DFT results

At the LDA level, V3Ge (Pm-3n) (in the unit cell of V3Sn) (remark: without LO-TO splitting) shows a highest phonon wavenumber at q = 0 (without LO–TO splitting) of 214 cm^-1.
At the r2SCAN level, PtRh3Cu2Al10 (Amm2) shows an enthalpy of formation of -0.64 eV per atom.
According to HLE17, SnS2 (R-3m) (+2.4% [1-100] uniaxial strain) has a calculated E_g^dir of 1.818 eV. Experiment gives unstrained SnS2 (P-3m1) a smallest direct gap of 2.88 eV (optical measurement).
According to mBEEF, L12 PdCu3 (Pm-3m) (+2% uniaxial strain along [001], other dimensions held) has a D(E) averaged from about 0.2 eV below to about 0.2 eV above E_F of 0.375 states/eV per atom and an avg. Fermi velocity v_F of 7.091 10⁵ m/s.
At the EAM (force field) level, Co5Cu (P-6m2) shows an elastic stiffness c44 of 59.62 GPa, a ν (Hill average) of 0.332, a polycrystalline P-wave velocity of 5.410 km s⁻¹, a shear sound speed (polycrystalline) of 2.712 km s⁻¹ and a Debye temperature (elastic) of 404.4 K.
According to HSE06, Cu2HgPbSe2Te2 (C2) has a D(E) averaged from about 0.2 eV below to about 0.2 eV above E_F of 0.078 states/eV per atom.
According to rev-vdW-DF2, HgSiS (P3m1) has an optical absorption threshold at 10 per micron of 1.176 eV, a reflectivity R(λ = 589 nm) of 42.37 %, an index of refraction at 589 nm of 3.443, an extinction coefficient κ (λ = 589 nm) of 2.039, an index of refraction at 193 nm of 1.566 and an extinction coefficient κ (λ = 193 nm) of 2.112.
According to rev-vdW-DF2, VSn3S2Se6 (P2/m) has a D(E) averaged from about 0.4 eV below to about 0.4 eV above E_F of 0.394 states/eV per atom, a near-E_F spin polarization of 39.19 % and a maximum spin magnetic moment on a single atom of 1.081 Bohr magnetons.
According to HSE06, Cs3NbO4 (Imm2) (+1.5% biaxial strain in the (001) plane, other dimensions held) (remark: doubtful) has a m_h* (harmonic average over directions) of 5.543 m0.
According to PBEsol, Ta5Se4 (I4/m) has a D(E) averaged from about 0.2 eV below to about 0.2 eV above E_F of 0.478 states/eV per atom.
According to MS0, HfO3 (Cmcm) (remark: doubtful) has a m_h* (harmonic average over directions) of 3.469 m0.
At the MACE-MPA-0 (machine-learned potential) level, TaNb4 (I4/m) shows a volume per atom of 18.3 Å^3/atom.
At the optB88-vdW+U+SOC level, Ba2UCu2S5 (C2/m) shows a net magnetic moment μ of 0.16 μB per atom.
According to AM05, MnTi2Se4 (C2/m) (spin-parallel state) has a volume per atom of 18.7 Å^3/atom.
At the r2SCAN level, Hf2RePt (P4/mmm) shows a B_0 of 207 GPa.
At the PET-OMat-S (machine-learned potential) level, Zn2In2As2SeS (Pm) (+3.38% shear strain between [100] and [010]) shows an energy relative to the unstrained structure of 1.490 meV/atom and a shear stress τ of 0.534 GPa.
At the r2SCAN+SOC level, WAlO4 (Cmmm) (+1.5% uniaxial deformation along [010], cell otherwise fixed) shows a D(E) averaged from about 0.2 eV below to about 0.2 eV above E_F of 0.175 states/eV per atom.
According to LDA, Ti2ZrSeTe5 (P3m1) (remark: doubtful: it includes the strain energy of another functional's geometry) has an enthalpy of formation of -0.84 eV per atom.
At the r2SCAN level, TaSnTeS2Se (Cm) shows a D(E) averaged from about 0.4 eV below to about 0.4 eV above E_F of 0.316 states/eV per atom.
According to PBEsol, Co2AuAl4 (Imm2) has a B_0 of 144 GPa.
According to PBEsol, Hf4NiGa (P4/mcc) has an enthalpy of formation of -0.38 eV per atom.
According to TASK, C38H22 (P2_1/c) (under 1 GPa pressure) has a m_h* (harmonic average over directions) of 2.898 m0.
According to r2SCAN+rVV10, AlGeTe3 (P-31m) has a m_h* (harmonic average over directions) of 0.318 m0.
According to MACE-MPA-0 (machine-learned potential), MnCu3Zn4 (P4/mmm) has an enthalpy of formation of -0.06 eV per atom.